DFT results

Formula  Space group  System  Theory  Formation energy [eV per atom]  experiment
B2 RuGa  Pm-3m  -  r2SCAN  -0.3  formation enthalpy = -70.8 kJ/mol, or -0.367 eV per atom (give or take 0.024, by direct synthesis calorimetry)
AuTa16Mo7O48  P-1  -  r2SCAN+U  -2.7  -
HfTaC  P3m1  -  r2SCAN  -0.7  -
NiTc2O8  P-3m1  -  r2SCAN+U+rVV10  -1.5  -
Li2Y14SnSi15  Pmm2  -  r2SCAN  -0.8  -
AgGePH3I2Br  Cc  -  HSE06  -0.3  -
Ta9W12SnBi  I4/mmm  -  r2SCAN  -0.1  -
CuIrTe4  R-3  no spin  r2SCAN+rVV10  -0.2  -
BaRhPdGe2  F222  -  r2SCAN  -0.7  -
Sc2Ti3O9  C2/c  -  r2SCAN  -3.5  -
GaAlN2  Pna21  -  r2SCAN  -1.1  -
Ba3Bi4O9  R3  -  r2SCAN+U  -2.0  -